Simulation summary

When HfZr3S4O4 (space group Cmmm, orthorhombic) is calculated with MACE-MPA-0 (machine-learned potential), the lowest optical phonon at the zone centre (negative if imaginary) is -34.55 cm⁻¹.
We ran PET-OMat-S (machine-learned potential) on Pb5In3 (space group P3m1, trigonal) and found that its volume is 30.7 Å³/atom.
When ordered Al0.5In1.5O3 (space group R3, rhombohedral) (-0.8% biaxial strain in the (11-20) plane) is calculated with PBE, the energy relative to the unstrained cell is 1.438 meV/atom and the mean in-plane stress, positive in tension is -2.163 GPa.
When Sn3SSe2 (space group Immm, orthorhombic) is calculated with LDA, the bulk modulus is 61 GPa.
When an atomically thin sheet of CdTeMoO6 (-1.5% uniaxial strain in its plane, at right angles to a shortest lattice vector) is calculated with r2SCAN, the energy relative to the unstrained cell is 0.093 meV/atom and the uniaxial stress, positive in tension is -0.339 N/m.
We ran PBE on Fe2Ni2SiP (space group Pmc21) and found that its energy of formation is -0.46 eV/atom.
We ran SevenNet-l3i5 (machine-learned potential) on Ti2Sn (space group P63/mmc, hexagonal) and found that its energy of formation is -0.36 eV/atom.
We ran PBEsol on HfGeSi2O8 (space group Imm2) (+2% biaxial strain in the (001) plane, other dimensions held) and found that its calculated band gap is 2.40 eV.
We ran LDA+U on CePbCuO4 (space group I4mm) and found that its density of states within about 0.2 eV of the Fermi level is 0.117 states/eV per atom.
We ran GFN1-xTB (tight binding) on AlB7N8 (space group Fmm2, orthorhombic) (at 0.5 GPa) and found that its volume is 10.0 Å³/atom.
We ran MACE-MPA-0 (machine-learned potential) on InGaAl2Sb4 (space group Pm, monoclinic) and found that its shear modulus (Hill average) is 22.76 GPa and its Young's modulus (Hill average) is 58.92 GPa.
In experiments on unstrained ZnS (F-43m), the volume is 20.51 Å³/atom (diffraction). We ran LDA on zinc-blende ZnS (space group F-43m) (+1% uniaxial strain along [111]) and found that its volume is 18.6 Å³/atom.
When Zr3GeO8 (space group I-42m, tetragonal) (+2.4% biaxial strain in the (001) plane) is calculated with PBEsol, the mean in-plane stress, positive in tension is 11.08 GPa.
When MgMn (space group Pm-3m, cubic) is calculated with SevenNet-0 (machine-learned potential), the volume is 17.2 Å³/atom.
Experimentally, unstrained PrTiO3 (phase not stated) has a saturation moment per atom of 0.1 μB (4.2 K, net moment of non-collinear magnetic structure, magnetization). We ran PBE on PrTiO3 (space group R-3c, rhombohedral) (+1% biaxial strain in the (0001) plane) and found that its net moment is 0.50 μB/atom.
As measured, Nb3Ga (Pm-3n) has a = 5.165 Å (A15). We ran PBEsol on A15 Nb3Ga (space group Pm-3n) and found that its density is 8.630 g/cm³, its mean distance to the nearest neighbour is 2.635 Å, its lattice constant a is 5.118 Å and its mean distance from the Nb site to its 14 nearest neighbours is 2.974 Å.